[HSE06] monoclinic FeCoSn2Si2 [C2]: computed band gap Eg = 0.00 eV
[HSE06] orthorhombic V3Cr2W7 [Immm], +1.2% biaxial strain parallel to (100): computed band gap Eg = 0.00 eV
[HSE06] rhombohedral MgAl4As4Se [R3m]: computed band gap Eg = 2.03 eV
[HSE12] monoclinic Ag3PdNi [P2/m], P = 4 GPa (remark: doubtful: the cell isn't fully relaxed): computed band gap Eg = 0.00 eV
[r²SCAN0] ZB InP, +1% biaxial strain parallel to (110): computed band gap Eg = 2.29 eV; vs experimental value: unstrained InP (sphalerite, F-43m): band gap 1.35 eV (at Γ)
[HSE06] orthorhombic GaAl3N3P [Amm2]: computed band gap Eg = 0.41 eV
[HSE06] tetragonal Sr4Sb2O [I4mm], +1.2% biaxial strain parallel to (001): computed band gap Eg = 1.58 eV
[GFN1-xTB (tight binding)] orthorhombic Si2Ge3C [Imm2]: computed band gap Eg = 0.00 eV
[HSE12s] GaAl4N5 [R3m], at 8 GPa: computed band gap Eg = 4.23 eV
[PBEsol] tetragonal Ag2CuAl [P4/mmm]: computed band gap Eg = 0.00 eV
[HSE06] chalcopyrite MgSiP2: computed band gap Eg = 2.03 eV; vs experimental value: band gap 2.34 eV (chalcopyrite, UV-vis-NIR transmittance)
[HSE06] hexagonal CdSnSSe [P-6m2]: computed band gap Eg = 0.38 eV
[LAK] tetragonal CdSiN2 [I-4m2], lattice parameters set to CdCN2 values: computed band gap Eg = 0.00 eV
[HISS] hexagonal NbCuSe2 [P63mc] (remark: doubtful): computed band gap Eg = 0.42 eV
[PBEsol] luzonite Cu3AsS4: computed band gap Eg = 0.00 eV; vs experimental value: band gap 1.2 eV
[HSE06] CuAl2-type Zr2Ni, uniaxially strained by +0.75% along [110]: computed band gap Eg = 0.00 eV; vs experimental value: unstrained Zr2Ni (I4/mcm): band gap 0 eV (a metal, no gap)
[HSE06] LaAs2O4I [P4/mmm]: computed band gap Eg = 0.00 eV
[r²SCAN+rVV10] tetragonal Fe2CoMn2Ni [P4mm]: computed band gap Eg = 0.00 eV
[HSE06] cubic IrPS [P213]: computed band gap Eg = 2.67 eV
[r²SCAN+D3(BJ)-ATM] hexagonal LaPd2Ga [P63/mmc]: computed band gap Eg = 0.00 eV
[r²SCAN0] cubic Sr6SnSiNF [F-43m]: computed band gap Eg = 1.14 eV
[r²SCANh] rhombohedral In3Ga5P2As6 [R3m], +2.4% shear, axes [1-100] and [0001]: computed band gap Eg = 0.80 eV
[r2SCAN] hexagonal ZrRh2 [P63/mmc], lattice parameters set to NbRh2 values: computed band gap Eg = 0.00 eV
[LDA] tetragonal BeLi2Br4 [I-42m]: computed band gap Eg = 4.73 eV
[HISS] triclinic V2Al2Zn [P-1] (remark: doubtful: it relaxed to a cell whose proportions differ from the given one's by over 8%): computed band gap Eg = 0.00 eV
[r2SCAN] cubic TiV2Ru [F-43m], P = 9 GPa: computed band gap Eg = 0.00 eV
[HSE06] Ga3BAs2Sb2 [Pmm2]: computed band gap Eg = 0.29 eV
[LDA (VWN)] monoclinic OsRuAs4 [P2/m]: computed band gap Eg = 0.41 eV
[mBEEF] SrRuO3 [I4/mcm], +2% uniaxial strain along [001], other dimensions held: computed band gap Eg = 0.00 eV; vs experimental value: unstrained SrRuO3 (Pnma): band gap 0 eV (a metal, no gap)
[LMBJ] trigonal SrPbS2O8 [P-3m1], lattice parameters set to SrCaS2O8 values: computed band gap Eg = 6.85 eV
[rev-vdW-DF2] cubic Rb2AgIrF6 [Fm-3m]: computed band gap Eg = 1.39 eV
[LDA (VWN)] tetragonal Ir5Rh [P4/mmm]: computed band gap Eg = 0.00 eV